C6H4N2O5 (P212121): theory against experiment

Volume. Calculations give 9.85 Å³/atom with r2SCAN+rVV10. Measurements give 10.62 Å³/atom (293 K, diffraction), 10.57 Å³/atom (293 K, diffraction) and 10.78 Å³/atom (diffraction).